{"formula": "Ba3N", "sg": "No. 67", "xc": "SCAN+rVV10", "volume [Å³/atom]": 41}
{"formula": "Mn5Ta4Ti", "sg": "No. 123", "xc": "DFT-PBEsol", "volume [Å³/atom]": 14}
{"formula": "Ag6BiSbSe4Te4", "sg": "No. 1", "xc": "DFT-PBEsol", "volume [Å³/atom]": 30}
{"formula": "Pt4W", "sg": "No. 87", "case": "-1.2% biaxial strain in the (110) plane", "xc": "DFT-PBEsol", "volume [Å³/atom]": 15}
{"formula": "ordered Al0.75Ga0.25O", "sg": "No. 5", "case": "+2% biaxial strain in the (001) plane", "xc": "PET-OMat-S (machine-learned potential)", "volume [Å³/atom]": 14}
{"formula": "Ca2InLaS4", "sg": "No. 10", "case": "-2.4% biaxial strain in the (001) plane", "xc": "DFT-PBEsol", "volume [Å³/atom]": 24}
{"formula": "CdPb2SnTe4", "sg": "No. 66", "case": "-1.6% uniaxial strain along [100]", "xc": "PET-OMat-S (machine-learned potential)", "volume [Å³/atom]": 33}
{"formula": "C17H10N5O8Te4", "sg": "No. 2", "xc": "HSE06+D3(BJ)", "remark": "doubtful: the cell isn't fully relaxed", "volume [Å³/atom]": 13}
{"formula": "ludlockite As10Fe4O22Pb", "case": "-0.5% biaxial strain in the (001) plane", "xc": "r2SCAN+rVV10", "remark": "not the ground state", "volume [Å³/atom]": 15, "expt.": "unstrained As10Fe4O22Pb (P-1): volume = 15.02 Å³/atom (diffraction)"}
{"formula": "NiV5", "sg": "No. 194", "xc": "MACE-MPA-0 (machine-learned potential)", "volume [Å³/atom]": 13}
{"formula": "stannous telluride", "sg": "No. 109", "xc": "PET-OMat-S (machine-learned potential)", "volume [Å³/atom]": 33, "expt.": "SnTe (Fm-3m): volume = 31.55 Å³/atom (diffraction)"}
{"formula": "Cl5CsFTcTl", "sg": "No. 44", "xc": "r2SCAN+SOC", "volume [Å³/atom]": 27}
{"formula": "thortveitite-type scandium digermanate", "case": "at 6 GPa", "xc": "DFT (LDA)", "volume [Å³/atom]": 12}
{"formula": "1T-titanium disulphide", "case": "-2% uniaxial strain along [0001]", "xc": "DFT (LDA)", "volume [Å³/atom]": 17, "expt.": "unstrained TiS2 (P-3m1): volume = 18.96 Å³/atom (diffraction)"}
{"formula": "OSZr", "sg": "No. 62", "xc": "rVV10", "volume [Å³/atom]": 17, "expt.": "OSZr (P213): volume = 15.40 Å³/atom (diffraction)"}
{"formula": "ordered Sb2SSe1.5Te0.5", "sg": "No. 6", "xc": "PET-OMAD-S+D3(BJ) (machine-learned potential)", "volume [Å³/atom]": 25}
{"formula": "ordered Zr0.5Hf0.5S1.75Se0.25", "sg": "No. 8", "case": "at 4 GPa", "xc": "DFT-PBEsol", "volume [Å³/atom]": 21}
{"formula": "Fe2Mn6Pd", "sg": "No. 12", "case": "+0.8% biaxial strain in the (001) plane", "xc": "DFT-PBEsol", "remark": "not the ground state; doubtful", "volume [Å³/atom]": 11}
{"formula": "LaN4Sr5", "sg": "No. 12", "case": "+1% biaxial strain in the (100) plane", "xc": "DFT-PBEsol", "volume [Å³/atom]": 24}
{"formula": "Ga5Sc4Sr", "sg": "No. 123", "xc": "BEEF-vdW", "volume [Å³/atom]": 21}
{"formula": "CrN4TiV2", "sg": "No. 65", "xc": "MACE-MPA-0 (machine-learned potential)", "volume [Å³/atom]": 9}
{"formula": "O8P2Zn3", "sg": "No. 64", "xc": "DFT-r2SCAN", "volume [Å³/atom]": 11, "expt.": "O8P2Zn3 (C2/c): volume = 12.80 Å³/atom (diffraction)"}
{"formula": "Cl6CuNiRb2", "sg": "No. 164", "xc": "DFT-PBEsol", "remark": "doubtful", "volume [Å³/atom]": 24}
{"formula": "GePd2", "sg": "No. 129", "case": "-1.2% biaxial strain in the (001) plane", "xc": "DFT-r2SCAN", "volume [Å³/atom]": 15}